Simulation summary

1. LiAgCl2 (space group R-3m), (11-20) surface, 7.4 Å film: PET-MAD-S 1.6 (machine-learned potential) specific surface energy 0.35 J/m2
2. AlIn2Ga3As6 (space group P31m): SCAN volume per atom 24.5 Å³ per atom
3. YScCl6 (space group R3), two-dimensional (2D) nanosheet, 1 layer: DFT (LDA) conduction band minimum below the vacuum level 4.39 eV
4. YCuTe2(11-20) slab (space group P3m1), 4.3 Å film: DFT (PBEsol) calculated electronic band gap 1.46 eV [experiment: bulk YCuTe2 (low-temperature trigonal, P-3m1): band gap 0.6 eV (ceramic)]
5. Ru2Al3, thin (001)-oriented layer, about 14 Å thick: DFT (PBE) (remark: doubtful) DOS near EF (about ±0.2 eV) 0.203 states/eV per atom
6. NbMoS4 (space group Cm): r2SCAN+rVV10 (remark: doubtful: it includes the strain energy of another functional's geometry) heat of formation -1.15 eV atom⁻¹
7. ordered ZnS0.5Se0.5(010) slab (space group Cm), 7.8 Å film: DFT (PBEsol) average nearest-neighbor distance ⟨dNN⟩ 2.306 Å, slab thickness between the outermost nuclei 6.372 Å, separation of the closest pair of atoms 2.239 Å
8. Hf4TiC2N3 (space group Cm), hafnium-site tantalum (TaHf) (site 2 of 4), 1 in 12: DFT (r2SCAN) a-axis lattice constant 5.542 Å, length of lattice vector b 3.199 Å, c lattice constant 13.07 Å, mean dopant–neighbour distance over the 6 closest atoms 2.267 Å, relative change in mean atomic volume -0.921 %
9. Co2PdNi2(110) slab (space group I4mm), 5.3 Å film: DFT (r2SCAN) (remark: doubtful: it includes the strain energy of another functional's geometry) specific surface energy 2.09 J/m2
10. Ga3PAsSb (space group P3m1): PET-MAD-S 1.6+D3(BJ) (machine-learned potential) elastic constant C44 35.31 GPa, Poisson's ratio (Voigt–Reuss–Hill average) 0.248, HV (empirical estimate) 5.845 GPa, longitudinal wave speed cL in a polycrystal 4.736 km s⁻¹, transverse wave speed cT in a polycrystalline solid 2.742 km s⁻¹, Debye temperature from elastic constants 316.4 K
11. zinc-blende AlAs(110) slab, 8.1 Å film: PBE+D3(BJ) ionization energy 5.34 eV [experiment: AlAs (F-43m): ionisation energy 6 eV]
12. CuAuSn(001) slab (space group I4/mmm), 6.5 Å film: DFT (PBE) specific surface energy 0.55 J/m2
13. Rh (space group Fm-3m), (111) surface, 11.1 Å film: DFT (PBEsol) (remark: doubtful: it includes the strain energy of another functional's geometry) specific surface energy 2.44 J/m2
14. ordered Sn0.5Ge0.25Si0.25(11-20) slab (space group P3m1), 8.4 Å film, hydrogen-capped: DFT (r2SCAN) surface energy referenced to the bulk and molecular H2 0.103 J/m2
15. Rb2MnF4 (space group Fmmm), manganese-site aluminum (AlMn), 1 in 4: DFT (PBEsol) (remark: doubtful: the moment doesn't fit the electron count, so bands are partly filled on this k-mesh) total magnetization of the cell 4.519 Bohr magnetons, largest local magnetic moment (spin contribution) 4.486 Bohr magnetons
16. Bi3SbSeTe5 (space group Cm): r2SCAN+D3(BJ) direction-averaged hole mass mh (harmonic mean) 0.077 m₀